First-principles data

| Formula | Space group | System | Theory | Remark | Mean atomic volume [Å3/atom] | expt. |
|---|---|---|---|---|---|---|
| beta-RuTa | - | - | DFT (LDA) | - | 15.1 | volume 16.19 Å³/atom (diffraction) |
| Ta₄WN₅ | P6̄m2, no. 187 | +1% uniaxial strain along [0001] | PET-OMat-S (machine-learned potential) | - | 10.9 | - |
| AuBi₃ | Fm3̄m, no. 225 | - | SevenNet-0 (machine-learned potential) | - | 28.3 | - |
| Ge₃SiC₂ | P3m1, no. 156 | - | GFN1-xTB (tight binding) | - | 17.4 | - |
| SiGe7 | P-43m | - | GFN1-xTB (tight binding) | - | 24.0 | - |
| Cd₃HgS₂Se₂ | Pmm2, no. 25 | - | PBE+D3(BJ) | - | 27.1 | - |
| TiVSi₂ | Cmmm, no. 65 | at 4 GPa | DFT (PBE) | - | 13.5 | - |
| NbRuN₂Br₂ | P6̄m2, no. 187 | - | PET-OMat-S (machine-learned potential) | doubtful: it relaxed to a cell whose proportions differ from the given one's by over 8% | 18.7 | - |
| rhombohedral aluminum carbide | - | - | CHGNet 0.3.0 (machine-learned potential) | - | 11.7 | volume 11.42 Å³/atom (diffraction) |
| WMoO₆ | Imma, no. 74 | +1% biaxial strain in the (100) plane | DFT (r2SCAN) | - | 14.3 | - |
| SiGeO₄ | Pnc2, no. 30 | - | DFT (r2SCAN) | - | 8.4 | - |
| MgIr₂Ge | Fm3̄m, no. 225 | - | vdW-DF-cx | - | 14.4 | - |